[GGA-PBEsol] La4FeSb2S10 [Pbcm]: unit-cell parameter a = 14.918 Å, cell length b = 7.509 Å, lattice constant c = 13.006 Å [measured: a = 15.066, b = 7.59, c = 13.341 Å (293 K, diffraction, on the paper's own axes)]
[LDA] KIn(TeO3)2 [Pnma]: formation energy = -1.60 eV atom⁻¹
[PBE+D3] Sr(NO3)2 [Pa-3]: C33 = 43.1 GPa, C44 = 16.8 GPa, C66 = 16.8 GPa [measured: C44 15.9 GPa (cubic, single crystal, 293 K)]
[HSE] Ba2InSbSe5 [Cmc21]: unit-cell parameter a = 4.302 Å, cell length b = 19.223 Å, lattice constant c = 13.265 Å [measured: a = 4.305, b = 18.968, c = 13.034 Å (153 K, diffraction, on the paper's own axes)]
[LDA] α-niobium dioxide: high-frequency dielectric constant ε∞ = 15.6 [measured: electronic permittivity 7.2 (low-temperature phase (distorted rutile), in the basal plane, 298 K, IR reflectance oscillator fit)]
[SCAN] Ti3GeC2 MAX phase: orientation-averaged shear modulus G = 141 GPa, polycrystalline elastic modulus E = 339 GPa, effective isotropic Poisson ratio = 0.204, C11 = 384 GPa, C12 = 98.1 GPa, C13 = 100 GPa [measured: shear modulus 142 GPa, Young's modulus 340 GPa, Poisson's ratio 0.19]
[r2SCAN+D4] B2 HfRh: unit-cell parameter a = 3.247 Å [measured: a = 3.227 Å (diffraction)]
[RPBE] YbAl2 [Fd-3m]: unit-cell parameter a = 7.963 Å [measured: a = 7.88 Å (MgCu2 type (C15))]
[GGA-PBEsol] rocksalt europium selenide: cell volume per atom = 26.5 Å^3/atom [measured: volume 29.66 Å³/atom (diffraction)]
[PET-OMat (a learned potential that was trained on PBE), at its own relaxed structure and not DFT's] A-type praseodymium(III) oxide: formation energy = -3.29 eV atom⁻¹ [measured: formation enthalpy -3.751 eV/atom (hexagonal, 298 K)]
[HSE] zinc chromite [Fd-3m]: frequency of the highest optical mode at Γ with LO–TO splitting = 721 cm-1
[GGA-PBEsol] wurtzite indium nitride: formation energy = -0.01 eV atom⁻¹ [measured: formation enthalpy -4.6 kcal/mol (wurtzite, 298 K)]
[optB88-vdW] brannerite-type magnesium metavanadate: unit-cell parameter a = 9.391 Å, cell length b = 3.456 Å, lattice constant c = 6.796 Å, lattice parameter β = 112.35 ° [measured: a = 9.279, b = 3.502, c = 6.731 Å (powder, X-ray diffraction, on the paper's own axes)]
[r2SCAN+D4] barium bismuth iron sulfide (Ba2BiFeS5) [Pnma]: formation energy = -1.45 eV atom⁻¹
[r2SCANh] calomel (mercurous chloride), cell and ions relaxed in r2SCAN+rVV10: calculated Eg = 3.29 eV [measured: band gap 3.5 eV]
[B3LYP] potassium gadolinium fluoride (K3GdF6) [P21/c]: magnetization M = 0.70 μB/atom
[optB86b-vdW] calcite-type iron borate (remark: without LO-TO splitting): highest-frequency Γ mode without LO–TO splitting = 1157 cm-1
[GGA-PBEsol] NaYbP2S6 [P-1]: formation energy = -0.83 eV atom⁻¹
[r2SCAN+rVV10] potassium triniobate [Cmcm]: cell volume per atom = 14.9 Å^3/atom [measured: volume 14.91 Å³/atom (diffraction)]
[MS2] hexagonal diiron phosphide: spin moment of iron = 2.00 μB [measured: ordered moment 0.92 μB (single crystal, for Fe, 77 K, polarized neutron diffraction at liquid-nitrogen temperature)]
[GGA-PBEsol] rock-salt LaN [Fm-3m]: formation energy = -1.38 eV atom⁻¹ [measured: formation enthalpy -303 kJ/mol, or -1.57 eV/atom (298 K)]
[MS2] mercury chromium selenide [Fd-3m]: longitudinal elastic wave velocity = 4.12 km/s, transverse sound velocity vt = 2.06 km/s, Debye temperature TD = 242 K [measured: Debye temperature 540 K (spinel, high temperature range)]
[HSE06+D3] Co3Al2Si3O12 garnet (remark: D3 may have made this false): cell volume per atom = 9.2 Å^3/atom [measured: volume 9.40 Å³/atom (diffraction)]
[LDA] CASN [Cc]: unit-cell parameter a = 9.784 Å, cell length b = 5.601 Å, lattice constant c = 4.988 Å, lattice parameter β = 90.16 °